* orthorhombic Ta2Ir5Co (No. 38): PET-OMat-S (machine-learned potential) mean atomic volume 14.7 A^3/atom
* Ba2GeO4 (P21/c): SevenNet-0 (machine-learned potential) mean atomic volume 17.9 A^3/atom
* PdSn3P4 (Pc): DFT-PBEsol mean atomic volume 24.0 A^3/atom
* rhombohedral SnBiSe3 (No. 148): r²SCAN+D3(BJ) mean atomic volume 29.4 A^3/atom
* Ag4SiGeS6 (P1): DFT-PBEsol mean atomic volume 20.9 A^3/atom
* tetragonal CaIr2Ga2 (No. 127): DFT-PBEsol mean atomic volume 16.0 A^3/atom
* Ba4PbSeI2 (P2/m): DFT-r2SCAN mean atomic volume 44.5 A^3/atom
* B1 YN: PET-OMat-S (machine-learned potential) mean atomic volume 14.7 A^3/atom; vs experiment: volume 14.50 Å³/atom (diffraction)
* trigonal Hf3Zr2VN6 (No. 156), (0001) biaxial strain, ε = +2%: MACE-MPA-0 (machine-learned potential) mean atomic volume 11.7 A^3/atom
* rhombohedral Ta7Co6 (No. 166): PET-OMat-S (machine-learned potential) mean atomic volume 14.3 A^3/atom
* V5Se4 (I4/m), at 8 GPa: DFT-PBEsol mean atomic volume 14.5 A^3/atom
* In4AlAs5 (Cm), +1.5% biaxial strain in the (100) plane: DFT-PBEsol mean atomic volume 27.6 A^3/atom
* delafossite AgGaO2 (No. 166), +1.6% axial strain in the [0001] direction: DFT-r2SCAN mean atomic volume 12.1 A^3/atom; vs experiment: unstrained AgGaO2 (Pna21): volume 13.59 Å³/atom (293 K, diffraction)
* ReSTe (F-43m), -3% uniaxial strain along [110]: PET-OMAD-S (machine-learned potential) mean atomic volume 20.8 A^3/atom; vs experiment: unstrained ReSTe (F-43m): volume 21.11 Å³/atom (296 K, diffraction)
* tetragonal SrMnAs2 (No. 139), pressurized to 1.5 GPa: DFT-PBEsol mean atomic volume 20.9 A^3/atom
* tetragonal Hf8NiPd (No. 123): MACE-MPA-0 (machine-learned potential) mean atomic volume 20.2 A^3/atom
* MoRh3Al2 (P4/mmm), +0.75% uniaxial strain along [001]: MACE-MPA-0 (machine-learned potential) mean atomic volume 13.9 A^3/atom
* NaIn3 (Pm-3m): DFT-r2SCAN mean atomic volume 25.1 A^3/atom
* cubic Ti3GaC (No. 221): PET-OMat-S (machine-learned potential) mean atomic volume 14.4 A^3/atom
* triclinic Rh4Au2Ni5 (No. 2): DFT-PBEsol mean atomic volume 12.8 A^3/atom
* tetragonal SrHfO3 (No. 140), -1.5% axial strain in the [110] direction: PET-MAD-S 1.6 (machine-learned potential) mean atomic volume 13.5 A^3/atom
* monoclinic IrPTe (No. 14): revTPSS mean atomic volume 19.0 A^3/atom
* trigonal Cd3Ga3Si2SbO14 (No. 150): DFT-r2SCAN mean atomic volume 12.1 A^3/atom
* cubic BaBiS3 (No. 221): HSE12 mean atomic volume 27.8 A^3/atom